DFT results

Ga2Se2Te (I41md, No. 109), Al incorporated on the Ga sublattice, 25% Al / LDA / theoretical largest energy gap near the Fermi level: 1.562 eV / theoretical HOMO-LUMO gap: 1.562 eV
huntite-type Fe3LaB4O12, neutral missing O atom (site 2 of 3), 40-atom cell / HSE06 (remark: not the ground state) / theoretical largest energy gap near the Fermi level: 1.513 eV / theoretical HOMO-LUMO gap: 0.615 eV / total spin magnetic moment of the cell: 28 μ_B / largest local spin magnetic moment μ_spin: 4.182 μ_B
Tl2AgScF6 (I4/m, No. 87), Hg incorporated on the Tl sublattice, 1 in 6 / PBEsol (remark: doubtful: the moment doesn't fit the electron count, so bands are partly filled on this k-mesh) / theoretical largest energy gap near the Fermi level: 1.835 eV / theoretical HOMO-LUMO gap: 0.000 eV
CuSiO3 (Pmma) / HSE06+D3(BJ) (remark: not the ground state; doubtful) / theoretical largest energy gap near the Fermi level: 3.820 eV [observed: CuSiO3 (dehydrated dioptase, R-3): band gap 3.52 eV (powder, 300 K, UV-VIS reflectance)]